Computed values

1. B2AsSb (space group P3m1), (11-20) surface, 5.3 Å film: LAK EA 5.31 eV
2. rutile germanium oxide(100) surface, 4.5 Å thick layer: PBEsol+D3(BJ) EA 6.12 eV
3. CdSe, (10-10) film, about 11 Å thick, with Te for the outermost Se: HSE03 EA 3.90 eV
4. RbSrCO3F (space group P-6m2), (11-20) surface, 5.3 Å film: PBEsol EA 1.57 eV
5. Mg4ZnO5(001) surface (space group #71), 7.5 Å thick layer: RPBE EA 2.36 eV
6. perovskite magnesium metagermanate(001) surface (space group #62), 5.0 Å thick layer: LAK EA 3.62 eV
7. zinc blende ZnSe(110) surface, 8.0 Å thick layer: PBEsol EA 3.80 eV [lab value: electron affinity = 4.12 eV ((110) face, photoemission ionisation energy minus band gap)]
8. In2AlAs2Sb(11-20) surface (space group #156), 8.7 Å thick layer: PBE+D3(BJ) EA 3.92 eV
9. rock salt lead monotelluride(001) surface, 12.9 Å thick layer: PW91 (remark: doubtful: the k-points may have missed a band edge, or a crossing of bands) EA 3.28 eV [lab value: PbTe (cubic, Fm-3m): electron affinity = 4.6 eV (298 K)]
10. Sn2GeSeTe2 (space group P3m1), (11-20) surface, 8.7 Å film: r2SCAN EA 4.00 eV
11. anatase (titanium(IV) oxide), (110) surface, 6.6 Å thick layer: r2SCAN+rVV10 EA 4.12 eV [lab value: TiO2 (anatase, I41/amd): electron affinity = 4.1 eV (conduction band minimum relative to vacuum)]
12. zinc blende gallium(III) antimonide(110) surface, 4.3 Å thick layer: PBE EA 3.61 eV [lab value: electron affinity = 4.06 eV (single crystal, (110) face, photoelectric threshold minus gap)]
13. ScAlN2, (110) surface slab, slab thickness ca. 8 Å, Miller indices {100} in the underlying cubic lattice, Lu substitution at the outermost Sc positions: PBE EA 1.53 eV
14. rock salt lithium hydride(110) surface, 14.1 Å thick layer: PBE EA 1.16 eV
15. CsGeBr2Cl (space group Cm), (010) surface, 8.0 Å film: PBE EA 2.98 eV
16. 2H-WSSe (space group #186), two-dimensional crystal, 1L: PBE (remark: doubtful) EA 3.22 eV
17. In2Ga2P3As(11-20) surface (space group #160), 6.1 Å thick layer: PBE+D3 EA 4.69 eV
18. ScGaN2(100) surface (space group #31), 10.0 Å thick layer: PBEsol EA 2.10 eV
19. Al2NP(11-20) surface (space group #156), 10.5 Å thick layer: HSE06 EA 3.62 eV
20. Mo4SeS3Te4, point defect W_Mo (next to 2 S, 1 Se and 3 Te) in a sheet, 1 of 16 replaced: PBEsol (remark: doubtful) EA 4.59 eV
21. monoclinic ZrO2 (space group P21/c), (010) surface, 10.4 Å film: HSE06@PBE EA 1.30 eV [lab value: ZrO2 (phase not stated): electron affinity = 2.4 eV]
22. Zn2SiO4 (space group Pbam), (010) surface, 14.0 Å film: PBE+D3(BJ) EA 3.49 eV
23. In2GaP3 (space group Imm2), (010) surface, 6.1 Å film: HSE06@PBE EA 4.19 eV
24. GaIn2NAs2(100) surface (space group #119), 4.0 Å thick layer: PBE EA 4.33 eV
25. ScInO3 (space group R3c), (11-20) surface, 10.8 Å film: r2SCAN EA 4.21 eV
26. SiGe(001) surface (space group #15), H-terminated 8.3 Å slab: LDA EA 3.68 eV
27. Pb2SSe(11-20) surface (space group #166), 8.6 Å thick layer: PBEsol EA 3.39 eV
28. lutetium orthotantalate(001) surface (space group #13), 10.5 Å thick layer: PBE EA 3.05 eV
29. KO3Br(11-20) surface (space group #160), 12.1 Å thick layer: HSE06@PBE EA 1.93 eV
30. magnesium chromate(VI) (space group #141), (110) surface, 4.7 Å thick layer: r2SCAN (remark: doubtful) EA 5.78 eV
31. WSBr(001) surface (space group #216), 10.1 Å thick layer: HSE06@PBE EA 3.39 eV
32. MgZnO2 (space group R-3m), (10-10) surface, 3.5 Å film: PBE+D3 EA 4.21 eV